Calculated properties

ordered Ge0.25Si0.75 (P-4m2), substitutional antimony on the germanium site, site fraction 1/8 by DFT-PBEsol → lattice constant a 3.896 Å, lattice constant c 5.529 Å, mean distance from the doped site to its 4 nearest neighbours 2.572 Å, change in volume per atom 1.044 %
silicon carbide (SiC) (Imm2), neutral carbon self-interstitial, biaxially strained by -3% in the (110) plane, cell of 32 atoms by RPBE (remark: doubtful: the moment doesn't fit the electron count, so bands are partly filled on this k-mesh) → net spin moment of the cell 1.499 μB, largest spin moment on one atom 0.168 μB
platinum disulfide (PtS2) (P-3m1), two-dimensional (2D) nanosheet, thickness 1 layer by hybrid DFT (HSE06) → electron affinity 4.31 eV
(10-10) ordered Sc0.5Al0.5N surface (R-3m), film thickness 4.4 Å by DFT-PBE → mean distance to the nearest neighbour 1.942 Å, distance between the film's outermost nuclei 3.961 Å, shortest distance between two atoms 1.773 Å
Ba4Ti3SnO12 (R3m) by MACE-MPA-0 (machine-learned potential) → energy of formation -3.00 eV/atom
Pt5NiGeSi5 (Pm) by DFT (LDA) (remark: doubtful: it includes the strain energy of another functional's geometry) → energy of mixing from Ni6GeSi5 and Pt6GeSi5 in the Pm structure 20.74 meV/atom
CoPd2Ni5Si8 (Pm) by DFT (r2SCAN) → energy of formation -0.46 eV/atom
Sn2GeSiO8 (P-1) by DFT-PBEsol → density 6.266 g/cm³, mean distance to the nearest neighbour 1.858 Å, lattice constant a 4.597 Å, lattice constant b 5.374 Å, lattice constant c 5.386 Å, mean distance from Ge to its 6 nearest neighbours 1.916 Å
In5Ga3Te2Se2S4 (P3m1) by PET-OMAD-S+D3(BJ) (machine-learned potential) → volume 25.4 Å³/atom
(11-20) α-germanium telluride surface, film thickness 10.4 Å by DFT-PBEsol → mean distance to the nearest neighbour 2.722 Å, distance between the film's outermost nuclei 8.240 Å, shortest distance between two atoms 2.632 Å
CdHgTe2 (P3m1), (11-20) surface, 11.5 Å film by SCAN (remark: doubtful: it includes the strain energy of another functional's geometry) → surface energy 0.17 J/m2
PbSnCs2Cl6 (P4/mmm) by PBE+D3(BJ) (remark: doubtful: it includes the strain energy of another functional's geometry) → energy of mixing from CsPbCl3 and CsSnCl3 in the Pm-3m structure 1.107 meV/atom
(101) GaNaSe2 surface (I4/mcm), film thickness 7.4 Å by PBE+D3(BJ) → calculated smallest direct gap 1.929 eV
Th2SbN2 (I4/mmm), neutral thorium self-interstitial, referenced to the elemental phases, 25 atoms per supercell, biaxial ε∥ = -2% in (001) by DFT (r2SCAN) → defect formation energy 5.28 eV
3R-tungsten disulfide (R3m), two-dimensional (2D) nanosheet, thickness of 2 layers by r2SCAN+D3(BJ) → mean distance to the nearest neighbour 2.405 Å, height between the outermost atoms 9.346 Å, mean spacing of the layers 6.224 Å
MoWTi2Si4 (Pmm2), substitutional lead on the titanium site (next to 6 Si, 2 Ti and 4 W), site fraction 1/8 by AM05 (remark: doubtful: it includes the strain energy of another functional's geometry) → substitution energy 4.85 eV
ordered Mg0.75Zn0.25S (Cmmm), neutral vacant sulfur site (next to 4 Mg and 2 Zn), 32-atom supercell by DFT-PBEsol → mean outward shift of the defect site's first shell of neighbours -0.173 Å, largest shift of a host atom 0.752 Å
1T'-TaTe2 (C2/m) by DFT-PBE → density of states within about 0.4 eV of the Fermi level 0.375 states/eV per atom
Hf2S (P63/mmc) by DFT-PBEsol → density of states within about 0.2 eV of the Fermi level 0.416 states/eV per atom
(0001) SnFe3 surface (P63/mmc), film thickness 6.4 Å by DFT (r2SCAN) (remark: doubtful) → density of states within about 0.2 eV of the Fermi level 0.835 states/eV per atom, spin polarisation near the Fermi level -59.73 %
(100) InNi2La2 surface (P4/mbm), film thickness 11.3 Å by DFT (LDA) (remark: doubtful: it includes the strain energy of another functional's geometry) → surface energy 1.31 J/m2
(010) ordered Ga0.5Al0.5As surface (Cm), film thickness 6.0 Å by HSE06@PBE → calculated smallest direct gap 1.669 eV
Mo2SeTe3 (Pm), sheet, 2 layers by r2SCAN+rVV10 (remark: doubtful) → work function 4.95 eV
AuK5AsP (P63mc) by revPBE → volume 36.1 Å³/atom
alpha-magnesium chloride (R-3m), two-dimensional (2D) nanosheet, thickness 1 layer by hybrid DFT (HSE06) → calculated band gap 7.53 eV; vs lab value: bulk MgCl2 (R-3m): band gap = 7.5 eV (estimated from Cl K X-ray emission and absorption spectra)
Al2NiCo (P4/mmm) by DFT (r2SCAN) → density of states within about 0.4 eV of the Fermi level 0.281 states/eV per atom, spin polarisation near the Fermi level 23.67 %, largest spin moment on one atom 0.998 μB
(001) rock salt gadolinium nitride surface, film thickness 7.3 Å by DFT-PBEsol (remark: doubtful: it includes the strain energy of another functional's geometry) → surface energy 1.01 J/m2
(11-20) ordered Mg0.25Zn0.75O surface (R3m), film thickness 6.4 Å by DFT-PBE → ionization energy 5.69 eV
zinc-blende AlAs (F-43m), (110) surface, 16.2 Å film by RPBE → calculated smallest direct gap 1.686 eV; vs lab value: bulk AlAs (F-43m): smallest direct gap = 3.0 eV (300 K)
PtAgCuZn (Pmm2), (110) surface, 6.7 Å film by optB88-vdW (remark: doubtful: it includes the strain energy of another functional's geometry) → surface energy 1.14 J/m2
SnTiSSe3 (Pm), two-dimensional (2D) nanosheet, thickness of 2 layers by PBE+D3(BJ) → density of states within about 0.2 eV of the Fermi level 0.213 states/eV per atom
In3As2Sb (P3m1), (11-20) surface, 8.8 Å film by HSE03 → ionization energy 5.07 eV